Computed values

Al3Fe2Si3 (P2_1/c, No. 14)
functional: r²SCAN
surface energy of the lowest termination of the easiest face: 1.45 J/m²
work function of the lowest termination of the easiest face: 4.39 eV

In3CuSb2Te2 (C2, No. 5)
functional: HSE
calculated least direct gap: 0.57 eV
calculated band gap with spin-orbit coupling: 0.40 eV

Zn2Sn3O8 (P63mc), (10-13) surface
functional: r²SCAN
remark: may be polar
surface energy: 1.09 J/m2

BeHg3Se4 (I-42m, No. 121)
functional: HSE06+D3
formation energy: -0.42 eV/atom

GaMgAgTe3 (C222_1, No. 20)
functional: HSE
calculated band gap: 1.72 eV

SnTi4Zr12Ba15O48(01-12) surface (R3m, No. 160)
functional: r²SCAN
surface energy: 1.06 J/m2

chalcopyrite ZnSnP2 (I-42d)
functional: r²SCAN's harmonic phonons
zero-point shift of the gap at a fixed lattice, with r2SCAN's phonons: -51 meV
shift of the gap at 300 K at a fixed lattice, with r2SCAN's phonons: -113 meV

RbNdO2 (R-3m)
functional: r²SCAN
volume: 18.9 Å³/atom
experimental value: volume = 18.70 Å³/atom (diffraction)

ordered HgTe0.25S0.75(1 1 0) surface (Pmn2_1, No. 31)
functional: r²SCAN+rVV10
surface energy: 0.27 J/m2

kotulskite (palladium monotelluride) (P6_3/mmc, No. 194), (20-21) facet
functional: r²SCAN
surface energy: 0.48 J/m2

TaHf5C4 (C2/m, No. 12)
functional: r²SCAN
mean energy of a set of vacancies: 2.66 eV

B2 nickel beryllide
functional: r²SCAN
spin polarisation of the current, negative for the minority spin: 0.00 %
lowest plasma frequency of any direction: 6.59 eV
highest plasma frequency of any direction: 6.59 eV
resistivity times mean free path: 7.5 10⁻¹⁶ Ω m²
resistivity times mean free path, along the best axis: 7.5 10⁻¹⁶ Ω m²
resistivity times mean free path, along the worst axis: 7.5 10⁻¹⁶ Ω m²